Computed values

Formula; Symmetry; System; Method; Remark; Result; experiment
Na3Sc2InS6; C2/m, no. 12; -; PET-OMAD-S (machine-learned potential); -; "modulus of rigidity (Hill average) 31.52 GPa; VRH Young's modulus 78.40 GPa; maximum phonon frequency at Γ (simulation cell) 320.7 cm⁻¹; ΔE_mix vs. R-3m NaInS2 and R-3m NaScS2 18.32 meV per atom; ν (Hill average) 0.244; longitudinal sound velocity v_l (polycrystalline) 5.381 km/s"; -
zinc-blende ZnSe; F-43m; -; DFT-PBEsol; -; "modulus of rigidity (Hill average) 29.07 GPa; VRH Young's modulus 75.97 GPa; C11 89.88 GPa; C12 53.30 GPa; C44 39.66 GPa; ν (Hill average) 0.307"; shear modulus = 29.1 GPa, Young's modulus = 67 GPa (zincblende), C11 = 81 GPa (cubic, 293 K), C12 = 48.8 GPa (cubic ZnS structure), C44 = 44.1 GPa (cubic ZnS structure), Poisson's ratio = 0.29
TiTaCu2; Pmmm, no. 47; -; PET-OMat-S (machine-learned potential); -; "modulus of rigidity (Hill average) 39.60 GPa; VRH Young's modulus 108.5 GPa; ν (Hill average) 0.371; longitudinal sound velocity v_l (polycrystalline) 4.375 km/s; polycrystalline shear wave velocity 1.984 km/s; Debye characteristic temperature from elastic data 271.9 K"; -
Mg3ZnO4; I4/mmm, no. 139; biaxially strained by +2.4% in the (001) plane; DFT-PBEsol; -; "modulus of rigidity (Hill average) 98.58 GPa; VRH Young's modulus 240.8 GPa; C11 211.7 GPa; C12 84.29 GPa; C13 106.0 GPa"; -
TaNbMo2; Fm-3m; -; PET-MAD-S 1.6 (machine-learned potential); -; "modulus of rigidity (Hill average) 73.48 GPa; VRH Young's modulus 191.2 GPa; C11 275.1 GPa; C12 102.8 GPa; C44 66.08 GPa; ν (Hill average) 0.301"; -
α-scandium; -; under 6 GPa pressure; PET-OMAD-S (machine-learned potential); -; "modulus of rigidity (Hill average) 30.86 GPa; VRH Young's modulus 80.07 GPa; C11 106.5 GPa; C12 43.20 GPa; C13 45.91 GPa; C33 110.2 GPa"; "Sc (P63/mmc) at ambient pressure: Young's modulus = 78 GPa (polycrystal, 298 K), C11 = 99.3 GPa (single crystal); Sc (hcp, P63/mmc) at ambient pressure: C12 = 45.7 GPa (single crystal, 298 K); Sc (hexagonal, P63/mmc) at ambient pressure: shear modulus = 29.1 GPa; Sc (α, close-packed hexagonal, P63/mmc) at ambient pressure: C13 = 29.4 GPa (single crystal, 300 K), C33 = 105.1 GPa (single crystal, 300 K)"
Ti2CuAl; I4/mmm; -; MACE-MPA-0 (machine-learned potential); -; "modulus of rigidity (Hill average) 46.45 GPa; VRH Young's modulus 121.8 GPa; C11 133.2 GPa; C12 85.22 GPa; C13 96.21 GPa; C33 147.5 GPa"; -
Li2IBr; P4/mmm, no. 123; -; DFT-PBEsol; -; "modulus of rigidity (Hill average) 16.30 GPa; VRH Young's modulus 40.21 GPa; maximum phonon frequency at Γ (simulation cell) 272.0 cm⁻¹; ν (Hill average) 0.233; longitudinal sound velocity v_l (polycrystalline) 3.427 km/s; polycrystalline shear wave velocity 2.022 km/s"; -
In2NP; P3m1, no. 156; -; PET-OMAD-S (machine-learned potential); -; "modulus of rigidity (Hill average) 35.55 GPa; VRH Young's modulus 93.62 GPa; C11 133.7 GPa; C12 57.60 GPa; C13 53.53 GPa; C33 173.2 GPa"; -
rock-salt BaSe; Fm-3m; -1.5% biaxial strain in the (001) plane; DFT-PBEsol; -; "modulus of rigidity (Hill average) 24.12 GPa; VRH Young's modulus 61.41 GPa; ΔE vs. the undeformed cell 5.943 meV per atom; avg. in-plane stress (+ = tension) -1.718 GPa; ν (Hill average) 0.273"; -
RuWMo2; Fm-3m; -; PET-MAD-S 1.6 (machine-learned potential); -; "modulus of rigidity (Hill average) 62.83 GPa; VRH Young's modulus 171.2 GPa; C11 291.1 GPa; C12 166.4 GPa; C44 63.16 GPa; ν (Hill average) 0.363"; -
B2NP; P3m1, no. 156; -; DFT (LDA); -; "modulus of rigidity (Hill average) 197.3 GPa; VRH Young's modulus 461.0 GPa; C11 475.3 GPa; C12 93.82 GPa; C13 68.80 GPa; C33 692.0 GPa"; -
CdGeN2; R-3m; -; PET-OMAD-S (machine-learned potential); -; "modulus of rigidity (Hill average) 72.72 GPa; VRH Young's modulus 192.7 GPa; C11 341.0 GPa; C12 120.7 GPa; C13 96.59 GPa; C33 338.3 GPa"; -
Na4Mg3ZnAs4; I-42m, no. 121; -; PET-OMAD-S (machine-learned potential); -; "modulus of rigidity (Hill average) 19.72 GPa; VRH Young's modulus 49.60 GPa; maximum phonon frequency at Γ (simulation cell) 332.6 cm⁻¹; ΔE_mix vs. P4/nmm NaMgAs and P4/nmm NaZnAs -0.272 meV per atom; ν (Hill average) 0.258; longitudinal sound velocity v_l (polycrystalline) 4.263 km/s"; -
half-Heusler HfPtGe; F-43m, no. 216; -; PET-MAD-S 1.6+D3(BJ) (machine-learned potential); -; "modulus of rigidity (Hill average) 55.69 GPa; VRH Young's modulus 150.0 GPa; C11 212.8 GPa; C12 138.6 GPa; C44 73.12 GPa; ν (Hill average) 0.347"; -
cubic BAs; F-43m; -; DFT-PBEsol; -; "modulus of rigidity (Hill average) 127.7 GPa; VRH Young's modulus 294.2 GPa; C11 276.6 GPa; C12 72.98 GPa; C44 148.6 GPa; maximum phonon frequency at Γ (simulation cell) 728.4 cm⁻¹"; shear modulus = 128 GPa (zincblende, single crystal, averaged), Young's modulus = 388 GPa (cubic, single crystal), C11 = 285 GPa (cubic, single crystal, 298 K), C12 = 79.5 GPa (zinc blende, single crystal, from C11 and literature bulk modulus), C44 = 173 GPa (single crystal, 295 K, picosecond interferometry)
GaAlN2; R-3m; -; DFT-PBEsol; -; "modulus of rigidity (Hill average) 181.2 GPa; VRH Young's modulus 437.2 GPa; C11 541.5 GPa; C12 124.7 GPa; C13 77.06 GPa"; -
TiCu2In; Fm-3m, no. 225; lattice parameters set to TiCu2Al values; PET-OMAD-S (machine-learned potential); -; "modulus of rigidity (Hill average) 63.85 GPa; VRH Young's modulus 173.2 GPa; C11 235.5 GPa; C12 184.1 GPa; C44 115.5 GPa; ν (Hill average) 0.356"; -
Cs3RbI4; Pm-3m, no. 221; -; DFT-PBEsol; -; "modulus of rigidity (Hill average) 4.65 GPa; VRH Young's modulus 12.14 GPa; maximum phonon frequency at Γ (simulation cell) 70.19 cm⁻¹; ΔE_mix vs. Fm-3m RbI and Fm-3m CsI 5.553 meV per atom; ν (Hill average) 0.304; longitudinal sound velocity v_l (polycrystalline) 2.090 km/s"; -
MoSi2-type OsAl2; -; biaxially strained by -0.5% in the (110) plane; DFT-PBEsol; -; "modulus of rigidity (Hill average) 154.0 GPa; VRH Young's modulus 370.4 GPa; ΔE vs. the undeformed cell 1.012 meV per atom; avg. in-plane stress (+ = tension) -2.339 GPa; ν (Hill average) 0.202"; -
LiPdAl2; Fm-3m, no. 225; -; PET-OMAD-S (machine-learned potential); -; "modulus of rigidity (Hill average) 45.42 GPa; VRH Young's modulus 118.8 GPa; C11 123.4 GPa; C12 92.33 GPa; C44 89.63 GPa; ν (Hill average) 0.307"; -
Ba3CdO4; Pm-3m, no. 221; -; DFT-PBEsol; -; "modulus of rigidity (Hill average) 36.76 GPa; VRH Young's modulus 96.05 GPa; maximum phonon frequency at Γ (simulation cell) 251.7 cm⁻¹; ν (Hill average) 0.306; longitudinal sound velocity v_l (polycrystalline) 4.525 km/s; polycrystalline shear wave velocity 2.391 km/s"; -
PtCu2Al; Fm-3m, no. 225; -; EAM (force field); doubtful: the cell is unstable against strain in DFT; "modulus of rigidity (Hill average) 26.18 GPa; VRH Young's modulus 73.81 GPa; C11 139.7 GPa; C12 134.0 GPa; C44 74.08 GPa; ν (Hill average) 0.409"; -
distrontium silicide; Pnma, no. 62; -; DFT-PBEsol; -; "modulus of rigidity (Hill average) 18.43 GPa; VRH Young's modulus 46.10 GPa; ν (Hill average) 0.250; longitudinal sound velocity v_l (polycrystalline) 3.966 km/s; polycrystalline shear wave velocity 2.289 km/s"; -